Simulation summary

At the r2SCAN+D4+SOC level, xenon (Fm3̄m) (initial structure: R3̄m) shows an average volume per atom of 62 Å3/atom.

According to PET-OMAD-S (machine-learned potential), Sc₅In₄Ga intermetallic (P4/mmm) (remark: without LO-TO splitting) has a highest Γ-point phonon frequency of 212 cm⁻¹.

According to SevenNet-l3i5 (machine-learned potential), CaAgCl4 (I4/mcm) (remark: without LO-TO splitting) has a highest Γ-point phonon frequency of 242 cm⁻¹.

At the MS2 level, rock-salt molybdenum monocarbide shows a computed E_gap of 0.0 eV. Experimentally, it has a band gap of 0 eV (NaCl type, a metal, no gap).

According to PET-MAD-S 1.6 (machine-learned potential), In₃GaAl₂Sb₆ (indium gallium aluminum antimonide) (Cm) (Cm-ordered, unlike-pair fraction 67%) has an average volume per atom of 32 Å3/atom.

According to DFT (LDA), rock-salt gallium(III) nitride (Fm3̄m) (+0.75% equibiaxial strain in (110)) has an energy difference ΔE with respect to the unstrained lattice of 1.673 meV per atom and a mean in-plane normal stress in the tension-positive convention of 4.211 GPa.

At the DFT-PBEsol level, Rh₂CoGe (rhodium cobalt germanide) (I4/mmm) shows a polycrystalline longitudinal sound velocity of 5.678 km s⁻¹, a transverse sound velocity vt of the polycrystalline aggregate of 2.823 km s⁻¹ and a θD^el of 402.9 K.

According to DFT (r2SCAN), rokühnite (Cl₂FeH₄O₂) (-1.5% uniaxial strain parallel to [001]) has a magnetic moment of 0.4 μB per atom. Experiment gives unstrained Cl2FeH4O2 (C2/m) a saturation moment per atom of 0.4722 μB (in a saturating field, 4 K, static-field magnetization).

According to hybrid DFT (HSE06), Tl2SnF2Cl4 (C2/m) (-2% biaxial strain in the (001) plane) has a computed direct band gap of 4.462 eV.

At the DFT (r2SCAN) level, As₂Sb₂TaZr₃ (P6̄m2) shows an average volume per atom of 22 Å3/atom.

According to hybrid DFT (HSE06), Ca₂V₃O₈ (calcium vanadium oxide) (C2/m) (+1.5% equibiaxial strain in (001)) has a magnetic moment of 0.2 μB per atom.

According to PBEsol+D3(BJ), helium (Im3̄m) (at 1.5 GPa) has an average volume per atom of 11 Å3/atom.

According to revTPSS, BaZrTi₂O₇ (barium zirconium titanium oxide) (C2) has a computed E_gap of 3.8 eV.

At the HSE06+D3 level, BrI (Cmcm) (-2% equibiaxial strain in (001)) shows an average volume per atom of 41 Å3/atom.

At the WC level, Zr4TiCrN6 (C2/m) shows a density of states N(E) averaged over approximately EF ± 0.4 eV of 0.385 states/eV per atom, a spin polarization around the Fermi energy of 1.58 % and a largest local spin magnetic moment μ_spin of 1.488 μB.

At the optB88-vdW level, Al₂Ir₂MnPdTi₂ (P4̄m2) (+2.4% equibiaxial strain in (001)) shows a density of states N(E) averaged over approximately EF ± 0.2 eV of 0.366 states/eV per atom.